DFT results

vdW-DF2 run on Mg3BN3 (P63/mmc), +0.5% biaxial strain in the (11-20) plane finished: volume per atom = 12.9 Å³ per atom [lab value: unstrained Mg3BN3 (P63/mmc): volume = 12.46 Å³/atom (diffraction)]
PET-OMat-S (machine-learned potential) run on Ga2AlPSb2 (Imm2) finished: volume per atom = 26.6 Å³ per atom
PBEsol+D3(BJ) run on chalcopyrite InLiTe2, +2.4% biaxial strain in the (110) plane finished: volume per atom = 31.5 Å³ per atom
PET-OMat-S (machine-learned potential) run on Zn2SeTe (P4/mmm) finished: volume per atom = 21.9 Å³ per atom
BLYP run on Li6YLuBi4 (C2/m) finished: volume per atom = 23.7 Å³ per atom
r²SCAN run on Cs3TaS2Se2 (Fmm2), +2% biaxial strain in the (001) plane finished: volume per atom = 40.8 Å³ per atom
HSEsol run on tetragonal AlMo2Ti3 (P4/mmm) finished: volume per atom = 15.6 Å³ per atom
GGA-PBEsol run on rhombohedral ordered Mg0.6Zn0.4O (R-3m) finished: volume per atom = 9.5 Å³ per atom